First-principles data

Ni₇AgB₄ (Imma, #74), middle pair
functional: r2SCAN
closest separation of the Ag atom pair: 3.757 angstrom

Sc₉ZrAl₂ (P4/mmm, #123), Cd atom occupying an Al lattice site, 1 in 4
functional: HSE06
substitution energy: 0.4 eV

trirutile WV₂O₆
functional: PBEsol
length of lattice vector a: 4.630 angstrom
c: 8.606 angstrom
measured: a = 4.629, c = 8.912 Å (trirutile, X-ray powder diffraction)

gadolinium stannate (Fd3̄m, #227)
functional: PBEsol
maximum site-projected spin moment: 6.858 Bohr magnetons
measured: ordered moment 6 μB (pyrochlore, for Gd, 0.1 K, powder neutron diffraction)

Sc8MnFeAl6 (I4/mmm)
functional: PBEsol
electronic DOS in a window of about ±0.4 eV centered on the Fermi energy: 0.619 states/eV per atom
spin polarisation near the Fermi level: -17.68 %
maximum site-projected spin moment: 0.705 Bohr magnetons
energy of mixing ΔE_mix (reference states: Sc₄FeAl₃ and Sc₄MnAl₃, both in space group P4/mmm): 2.020 meV/atom

Ta₅Pt (C2/m, #12)
functional: BEEF-vdW
remark: doubtful: it includes the strain energy of another functional's geometry
E_f: -0.2 eV per atom

CoGa₂ (Cmcm, #63), (001) face, 6.9 Å film
functional: r2SCAN
average nearest-neighbour interatomic distance: 2.361 angstrom
separation of the film's two opposite outermost atomic planes: 5.164 angstrom
smallest interatomic separation: 2.311 angstrom

LaYAgAl (F4̄3m, #216), (110) face, 5.2 Å film
functional: r2SCAN
remark: doubtful
electronic DOS in a window of about ±0.2 eV centered on the Fermi energy: 1.146 states/eV per atom